First-principles data

Compound; Symmetry; System; Method; Remark; Result; lab value
monoclinic MnFe2; #12; +0.75% (001) biaxial strain; MEAM (force field); -; "ΔE vs. the undeformed cell 0.636 meV atom⁻¹; average in-plane stress (tensile positive) 1.095 GPa"; -
cubic Mg3Y2As4; #215; +0.75% (001) biaxial strain; DFT (PBE); -; average volume per atom 29.6 Å³/atom; -
VNb2TaO8; P2/m; -1% biaxial strain in the (100) plane; PBE+U; doubtful: the run may have ended in a false, metastable or unconverged electronic or spin state; magnetic moment 0.23 μB per atom; -
Ca2TiRuO6; I4/m; -; DFT (PBEsol); -; lowest zone-centre optic mode frequency (negative when imaginary) -100.4 cm^-1; -
monoclinic TaVO5; #12; -1% (001) biaxial strain; PET-OMat-S (machine-learned potential); -; average volume per atom 16.8 Å³/atom; unstrained TaVO5 (Pnma): volume 16.19 Å³/atom (diffraction)
orthorhombic ordered Sn0.4Si0.1Ge0.5; #44; +3% [010] uniaxial strain; MACE-MPA-0 (machine-learned potential); -; "ΔE vs. the undeformed cell 4.127 meV atom⁻¹; tension-positive uniaxial stress 1.561 GPa"; -
Nb2CrB2; P4/mbm; -; DFT (r2SCAN); -; E_f -0.66 eV per atom; -
tetragonal ordered In0.5Sc0.5N; #123; in the YScN2 lattice; DFT (PBE); doubtful; density of states within about 0.2 eV of the Fermi energy 0.009 states/eV per atom; -
Zn3SSe2; I-4m2; -1% uniaxial strain along [001]; MACE-MPA-0 (machine-learned potential); without LO-TO splitting; highest optical phonon frequency at Γ 276 cm^-1; -
PdNi3; Cmmm; -; DFT (PBE); -; "density of states within about 0.2 eV of the Fermi energy 1.575 states/eV per atom; mean Fermi velocity ⟨v_F⟩ 2.483 10⁵ m/s; spin polarization near the Fermi level -78.73 %; max. atomic spin moment m_s 0.779 μB"; -
monoclinic Pb3CdSe4; #12; -; DFT (r2SCAN); doubtful; conduction-band effective mass 0.23 m₀; -
body-centered cubic Mo; -; +1.2% [111] uniaxial strain; EAM (force field); -; average volume per atom 15.7 Å³/atom; unstrained Mo (Im-3m): volume 15.59 Å³/atom (diffraction)
hexagonal YMn6Sn6; #191; in the ZrMn6Sn6 lattice; DFT (r2SCAN); -; max. atomic spin moment m_s 2.619 μB; unstrained YMn6Sn6 (P6/mmm): ordered moment 1.95 μB (single crystal, for Mn, 1.5 K, single-crystal neutron diffraction)
rhombohedral InGaO3; #148; -; DFT (PBEsol); -; theoretical direct gap E_g,dir 1.592 eV; InGaO3 (β-Ga2O3 type, C2/m): band gap 3.3 eV (approximate)
perovskite KNiF3; Pm-3m; +1.6% biaxial strain in the (001) plane, other dimensions held; CHGNet 0.3.0+D3(BJ) (machine-learned potential); -; lowest zone-centre optic mode frequency (negative when imaginary) 85.54 cm^-1; -
tetragonal ordered PbZr0.5Ti0.5O3; #107; -; r²SCAN+rVV10; -; average volume per atom 13.4 Å³/atom; -
BiVTe3; -; nanosheet, in the BiSbTe3 lattice; DFT-LDA; -; magnetic moment 0.40 μB per atom; -
vacancy-ordered double perovskite Rb2PtCl6; -; -; PET-MAD-S 1.6 (machine-learned potential); -; average volume per atom 27.8 Å³/atom; volume 26.82 Å³/atom (diffraction)
tetragonal NaHgSc2Te4; #123; -; DFT (PBE); -; "calculated density 6.141 g/cm3; avg. NN distance r_NN 3.013 Å; unit-cell edge length a 6.026 Å; unit-cell parameter c 6.135 Å; ⟨d⟩ from the Hg site to its 6 NNs 3.031 Å"; -
monoclinic Sc5Al2N7; #12; -; DFT (PBEsol); doubtful: the gap is so narrow that the bands may be inverted; directionally averaged hole effective mass (harmonic mean) 0.394 m₀; -
tetragonal CoRhNiAl3; #99; -; DFT-LDA; -; magnetic moment 0.04 μB per atom; -
L10 PdFe; -; antiferromagnetic order between adjacent (001) planes; DFT (PBE); doubtful: it includes the strain energy of another functional's geometry; total energy with respect to the ferromagnetically initialised solution 75.19 meV per Fe atom; -
Hg2SO4; P2/c; -; vdW-DF2; -; directionally averaged hole effective mass (harmonic mean) 0.470 m₀; -
LaLuO3; Pnma; +1% uniaxial strain along [001]; PBE0@PBE; -; theoretical direct gap E_g,dir 8.232 eV; unstrained LaLuO3 (perovskite, Pnma): optical gap 5.6 eV